First-principles data

| crystal | symmetry | system | theory | remark | result | measured |
|---|---|---|---|---|---|---|
| rhombohedral CoCu$_3$Mg$_2$ | R$\bar{3}$m | - | r2SCAN meta-GGA | - | volume per atom 13.6 Å³ per atom | - |
| rhombohedral ordered BeS$_{0.2}$Te$_{0.8}$ | R3m | -1% biaxial strain in the (10-10) plane | HSEsol | - | computed band gap E$_g$ 2.20 eV | - |
| Rb2NaRhI6 | P-3m1 | - | DFT-LDA | - | volume per atom 37.4 Å³ per atom | - |
| cubic SnTi$_3$ | Pm$\bar{3}$m | +0.5% uniaxial strain along [111] | rSCAN | - | computed band gap E$_g$ 0.00 eV | - |
| rhombohedral ordered AlAs$_{0.2}$Sb$_{0.8}$ | R3m | at 6 GPa | GAM | without LO-TO splitting | highest Γ-point phonon frequency 360 1/cm | - |
| trigonal Be$_2$HgO$_6$Zn$_3$ | P3m1 | - | DFT (PBEsol) | - | volume per atom 10.7 Å³ per atom | - |
| Cd3ZnS4 | P-43m | at 3 GPa | r2SCAN meta-GGA | - | computed smallest direct gap 1.850 eV | - |
| orthorhombic InLaSiSn | Pmmm | - | DFT (PBEsol) | - | lowest zone-centre optic mode frequency (negative when imaginary) -44.85 1/cm | - |
| trigonal AlClS | P3m1 | +0.5% uniaxial strain along [1-100] | r²SCAN+D3(BJ) | - | computed band gap E$_g$ 4.19 eV | - |
| hexagonal Ga$_3$NiSc$_3$Si$_2$ | P$\bar{6}$2m | - | DFT (PBEsol) | - | volume per atom 15.9 Å³ per atom | - |
| LiAg3TiSe2S2 | Cmm2 | - | DFT-LDA | doubtful: it includes the strain energy of another functional's geometry | ΔE$_{mix}$ vs. P$\bar{4}$3m LiAg$_3$TiSe$_4$ and P$\bar{4}$3m LiAg$_3$TiS$_4$ -1.582 meV/atom | - |
| CV2 | P-3m1 | +2.4% uniaxial strain along [11-20] | r2SCAN meta-GGA | - | lattice constant a 2.869 Å; lattice parameter c 4.476 Å; volumetric mass density 5.858 g/cm³; mean nearest-neighbour (NN) spacing 1.986 Å; minimum distance from V to its nearest neighbors 1.986 Å; longest V bond length in the first coordination shell 2.040 Å | unstrained CV2 (Mo2C type, P-3m1): density 5.75 g/cm³ (x-ray); unstrained CV2 (Mo2C type, pseudohexagonal, P-3m1): a = 2.906, c = 4.597 Å |
| Pt2Mo-type VNi2 | Immm | -0.8% biaxial strain in the (001) plane | DFT-LDA | - | DOS near E$_F$ (about ±0.2 eV) 0.833 states/eV per atom; mean Fermi speed 3.560 10⁵ m/s | - |
| ScGaAlN3 | P3m1 | -1% uniaxial strain along [1-100] | HSE06 hybrid DFT | - | computed band gap E$_g$ 2.49 eV | - |
| monoclinic barium gallate (BaGa$_2$O$_4$) | P2$_1$ | - | DFT (PBEsol) | - | conduction-band effective mass 0.36 mₑ | - |
| tetragonal ordered Hf$_{0.5}$Ti$_{1.5}$P | I4mm | - | r2SCAN meta-GGA | - | volume per atom 15.4 Å³ per atom | - |
| monoclinic BiInS$_3$ | P2$_1$/m | -1.6% biaxial strain in the (010) plane | DFT (PBEsol) | - | computed smallest direct gap 1.439 eV | BiInS3 (Pnma): band gap 1.3 eV (film, 500 nm, optical absorption) |
| LaPdP | F-43m | - | SCAN+rVV10 | - | volume per atom 22.6 Å³ per atom | - |
| RbK3Na2P2 | P3m1 | - | r²SCAN+SOC | - | computed smallest direct gap 0.739 eV | - |
| HfTi3O8 | C222 | - | WC | - | volume per atom 12.0 Å³ per atom | - |
| CsRb3Fe2O4 | Amm2 | - | DFT (PBEsol) | doubtful: two programs disagree under PBEsol | largest on-site spin moment 2.955 μB | - |
| rhombohedral ordered Ge$_{0.6}$Si$_{0.4}$ | R$\bar{3}$m | +3% biaxial strain in the (0001) plane | DFT (PBEsol) | - | strain energy 21.34 meV/atom; average in-plane stress (tensile positive) 4.959 GPa | - |
| cubic TeZr$_3$ | Pm$\bar{3}$m | - | MACE-MPA-0 (machine-learned potential) | doubtful: the cell is unstable against strain in DFT | elastic stiffness constant C$_{11}$ 122.2 GPa; elastic stiffness constant C$_{12}$ 139.9 GPa; elastic stiffness constant C$_{44}$ 58.45 GPa | - |
| BeCu2SiS4 | I-42m | - | EV93 | - | computed smallest direct gap 1.932 eV | - |
| tetragonal AuCuO$_4$Pb$_2$ | P4/mmm | on the lattice of Ba2CuAuO4 | r2SCAN meta-GGA | - | DOS near E$_F$ (about ±0.2 eV) 0.502 states/eV per atom | - |
| hexagonal AlHPRb | P6$_3$mc | - | r2SCAN meta-GGA | - | formation energy -0.60 eV per atom | - |
| Au2AgZn | C2/m | - | HSE06 hybrid DFT | - | computed band gap E$_g$ 0.00 eV | - |
| WC-type molybdenum phosphide | - | - | RPA@r²SCAN | - | formation energy -0.67 eV per atom | - |
| monoclinic C$_3$GaNSi$_3$ | Pm | - | r2SCAN meta-GGA | - | computed smallest direct gap 3.629 eV | - |
| trigonal Al$_6$AsP$_2$Sb$_3$ | P3m1 | - | PET-OMat-S (machine-learned potential) | - | formation energy -0.29 eV per atom | - |
| LiCu6Ge | P-6m2 | on the lattice of PdCu6Ge | r²SCAN-L | - | DOS near E$_F$ (about ±0.2 eV) 0.289 states/eV per atom | - |
| Y8Ru2CoNi | P422 | - | MS0 | - | DOS near E$_F$ (about ±0.4 eV) 1.031 states/eV per atom | - |